Simulation summary

Calculations on the nickel niobium oxide NiNb2O6 (Pbcn, no. 60) with DFT (r2SCAN) yield an atomic volume of 11.1 A^3/atom. Measurements on NiNb2O6 (Pbcn) find a volume of 11.16 Å³/atom (diffraction).

With r2SCAN+D4, we obtain for the iron aluminum silicide Fe3Al2Si4 (Cmcm, no. 63) an atomic volume of 12.1 A^3/atom. In experiments on Fe3Al2Si4 (Cmcm), the volume is 12.81 Å³/atom (293 K, diffraction).

With r2SCAN+rVV10, we obtain for Ni2VGa (Fm-3m) an atomic volume of 11.7 A^3/atom. In the lab, it shows a volume of 12.23 Å³/atom (diffraction).

Calculations on filled skutterudite CeFe4P12 (Im-3) with vdW-DF-cx yield an atomic volume of 13.6 A^3/atom.

With revPBE, we obtain for lorandite (TlAsS2) (remark: it relaxed far from the starting structure) an atomic volume of 36.6 A^3/atom. In the lab, it shows a volume of 25.61 Å³/atom (diffraction).

With DFT (PBE), we obtain for the indium fluoride InF3 (R-3c, no. 167) an atomic volume of 16.4 A^3/atom. As measured, it has a volume of 15.19 Å³/atom (diffraction).

With r2SCANh, we obtain for Zn2Te3O8 (C2/c, no. 15) an atomic volume of 14.7 A^3/atom. Experiment gives it a volume of 14.82 Å³/atom (diffraction).

Calculations on Li2GeO3 (Cmc2_1, no. 36) with RPBE yield an atomic volume of 11.5 A^3/atom. Measurements on it find a volume of 10.66 Å³/atom (diffraction).